Computed values

GeTe, sheet by DFT-r2SCAN => conduction band minimum below the vacuum level 3.30 eV
Al3ScCu2O8 [R-3m] by MACE-MPA-0 (machine-learned potential) (remark: without LO-TO splitting) => highest Γ-point phonon frequency 648 1/cm
Sc2In3AlN6 [Amm2], +1.5% uniaxial strain along [010] by DFT-PBEsol => distance from In to its farthest first-shell neighbor 2.445 angstrom, mean lateral strain ε_lat -0.418 %
SnSi2O6 [C2], on the lattice of TiSi2O6 by DFT-PBEsol => theoretical band gap 3.31 eV
CrS2 (chromium disulfide) [P-3m1] by DFT (LDA) => cell volume per atom 15.7 A^3/atom
ordered Si0.5Sn0.5 [Pmma] by WC (remark: without LO-TO splitting) => highest Γ-point phonon frequency 410 1/cm
PbZrO3 [Amm2], +2% uniaxial strain along [010] by PET-OMat-S (machine-learned potential) => cell volume per atom 15.1 A^3/atom [expt.: unstrained PbZrO3 (Amm2): volume 14.36 Å³/atom (diffraction)]
ordered Sc0.6In0.4N [I4/mmm] by DFT-PBE => elastic stiffness constant C33 292.7 GPa, elastic stiffness constant C44 135.1 GPa, VRH Poisson's ratio 0.230, polycrystalline longitudinal sound velocity 7.560 km s⁻¹, transverse wave speed c_T in a polycrystalline solid 4.476 km s⁻¹, Debye temperature derived from elastic moduli 642.6 K
ordered HgS0.6Te0.4 [R3m] by DFT-r2SCAN (remark: without LO-TO splitting) => highest Γ-point phonon frequency 266 1/cm
ordered Ge1.5Sn1.5N4 [P-6] by DFT-PBEsol (remark: doubtful) => cell volume per atom 14.4 A^3/atom
FeY2NaO6 [R-3] by PBEsol+U => magnetic moment per atom 0.30 μ_B/atom
YSi3 [Pm-3m], at 10 gigapascals by DFT-PBE (remark: without LO-TO splitting) => highest Γ-point phonon frequency 334 1/cm